DFT results

YAl2Si2 (space group P-3m1), -1.2% uniaxial strain along [1-100]
functional: PET-OMat-S (machine-learned potential)
volume: 20.0 Å³/atom
expt.: unstrained YAl2Si2 (P-3m1): volume = 20.06 Å³/atom (diffraction)

VTa₃S₁₀ (space group #8)
functional: DFT-PBEsol
volume: 24.5 Å³/atom

CuScO2 (space group P4/mmm)
functional: AM05
volume: 10.3 Å³/atom
expt.: CuScO2 (P63/mmc): volume = 12.79 Å³/atom (300 K, diffraction)

Ru6Ir (space group P-3m1)
functional: GFN1-xTB (tight binding)
volume: 14.2 Å³/atom

Na₃SbO₄ (trisodium antimonate) (space group #218), (111) plane strained biaxially by -2%
functional: DFT (r2SCAN)
volume: 14.7 Å³/atom
expt.: unstrained Na3SbO4 (P2/c): volume = 12.21 Å³/atom (diffraction)

H₂SeO₃ (space group #1), at a pressure of 4 GPa
functional: PET-MAD-S 1.6+D3(BJ) (machine-learned potential)
volume: 9.3 Å³/atom

In₂GeSiO₇ (space group #8), -1.5% [100] uniaxial strain
functional: SevenNet-l3i5+D3(BJ) (machine-learned potential)
volume: 12.6 Å³/atom

CaYPS (space group P4/mmm), -2.4% biaxial strain in the (100) plane
functional: TPSS
volume: 22.2 Å³/atom